{"formula": "V3Rh", "sg": "Pm-3n", "xc": "DFT (r2SCAN)", "remark": "metallic, and in good metals electrons carry most of the heat", "Wiedemann–Franz electronic thermal conductivity at 300 K [W/mK]": 32, "K/G": 2.03, "vl [km/s]": 6.99, "speed of sound (transverse waves) [km/s]": 3.81, "average speed of sound [km/s]": 4.25, "Debye temperature TD [K]": 533, "κL,min [W/mK]": 1.4}
{"formula": "Heusler ScAu2Al", "xc": "DFT (r2SCAN)", "remark": "metallic, and in good metals electrons carry most of the heat", "Wiedemann–Franz electronic thermal conductivity at 300 K [W/mK]": 18, "K/G": 5.77, "vl [km/s]": 3.80, "speed of sound (transverse waves) [km/s]": 1.43, "average speed of sound [km/s]": 1.62, "Debye temperature TD [K]": 185, "κL,min [W/mK]": 0.55}
{"formula": "trigonal Ir2Cu", "sg": "P-3m1", "xc": "DFT (r2SCAN)", "remark": "metallic, and in good metals electrons carry most of the heat", "Wiedemann–Franz electronic thermal conductivity at 300 K [W/mK]": 120, "K/G": 2.00, "vl [km/s]": 5.14, "speed of sound (transverse waves) [km/s]": 2.82, "average speed of sound [km/s]": 3.14, "Debye temperature TD [K]": 393, "κL,min [W/mK]": 1.1}
{"formula": "orthorhombic tungsten diphosphide", "expt.": "Debye temperature = 564 K (orthorhombic Cmc2_1, single crystal, calorimetric, heat capacity)", "xc": "DFT (r2SCAN)", "remark": "metallic, and in good metals electrons carry most of the heat", "Wiedemann–Franz electronic thermal conductivity at 300 K [W/mK]": 22, "K/G": 1.37, "vl [km/s]": 6.51, "speed of sound (transverse waves) [km/s]": 3.96, "average speed of sound [km/s]": 4.37, "Debye temperature TD [K]": 530, "κL,min [W/mK]": 1.3}
{"formula": "tetragonal Sc2TiAlC", "sg": "P4/mmm", "xc": "DFT (r2SCAN)", "remark": "metallic, and in good metals electrons carry most of the heat", "Wiedemann–Franz electronic thermal conductivity at 300 K [W/mK]": 25, "K/G": 1.21, "vl [km/s]": 8.55, "speed of sound (transverse waves) [km/s]": 5.36, "average speed of sound [km/s]": 5.91, "Debye temperature TD [K]": 686, "κL,min [W/mK]": 1.6}
{"formula": "Nb8Ge", "sg": "Fmmm", "xc": "DFT (r2SCAN)", "remark": "metallic, and in good metals electrons carry most of the heat", "Wiedemann–Franz electronic thermal conductivity at 300 K [W/mK]": 9.5, "K/G": 3.84, "vl [km/s]": 5.27, "speed of sound (transverse waves) [km/s]": 2.32, "average speed of sound [km/s]": 2.62, "Debye temperature TD [K]": 299, "κL,min [W/mK]": 0.81}
{"formula": "tetragonal Ba2Bi", "sg": "I4/mmm", "xc": "r2SCAN+rVV10", "remark": "metallic, and in good metals electrons carry most of the heat", "κe at 300 K (Wiedemann–Franz, r2SCAN) [W/mK]": 5.9, "K/G": 1.58, "vl [km/s]": 2.74, "speed of sound (transverse waves) [km/s]": 1.61, "average speed of sound [km/s]": 1.78, "Debye temperature TD [K]": 150, "κL,min [W/mK]": 0.26}
{"formula": "orthorhombic Zr3Cu4Si4", "sg": "Immm", "xc": "DFT (r2SCAN)", "remark": "metallic, and in good metals electrons carry most of the heat", "Wiedemann–Franz electronic thermal conductivity at 300 K [W/mK]": 16, "K/G": 1.69, "vl [km/s]": 6.56, "speed of sound (transverse waves) [km/s]": 3.77, "average speed of sound [km/s]": 4.19, "Debye temperature TD [K]": 507, "κL,min [W/mK]": 1.3}
{"formula": "tetragonal TiNbAu", "sg": "P4/nmm", "xc": "DFT (r2SCAN)", "remark": "metallic, and in good metals electrons carry most of the heat", "Wiedemann–Franz electronic thermal conductivity at 300 K [W/mK]": 26, "K/G": 3.00, "vl [km/s]": 4.61, "speed of sound (transverse waves) [km/s]": 2.21, "average speed of sound [km/s]": 2.49, "Debye temperature TD [K]": 287, "κL,min [W/mK]": 0.75}
{"formula": "cubic HfCu4Al", "sg": "F-43m", "xc": "DFT (r2SCAN)", "remark": "metallic, and in good metals electrons carry most of the heat", "Wiedemann–Franz electronic thermal conductivity at 300 K [W/mK]": 27, "K/G": 2.69, "vl [km/s]": 4.98, "speed of sound (transverse waves) [km/s]": 2.48, "average speed of sound [km/s]": 2.78, "Debye temperature TD [K]": 347, "κL,min [W/mK]": 0.97}
{"formula": "tetragonal MgHfGa2", "sg": "P4/mmm", "xc": "DFT (r2SCAN)", "remark": "metallic, and in good metals electrons carry most of the heat", "Wiedemann–Franz electronic thermal conductivity at 300 K [W/mK]": 70, "K/G": 1.50, "vl [km/s]": 4.70, "speed of sound (transverse waves) [km/s]": 2.80, "average speed of sound [km/s]": 3.10, "Debye temperature TD [K]": 355, "κL,min [W/mK]": 0.85}
{"formula": "hexagonal BaAg2", "sg": "P6/mmm", "xc": "DFT (r2SCAN)", "remark": "metallic, and in good metals electrons carry most of the heat", "Wiedemann–Franz electronic thermal conductivity at 300 K [W/mK]": 52, "K/G": 2.24, "vl [km/s]": 2.99, "speed of sound (transverse waves) [km/s]": 1.58, "average speed of sound [km/s]": 1.76, "Debye temperature TD [K]": 170, "κL,min [W/mK]": 0.36}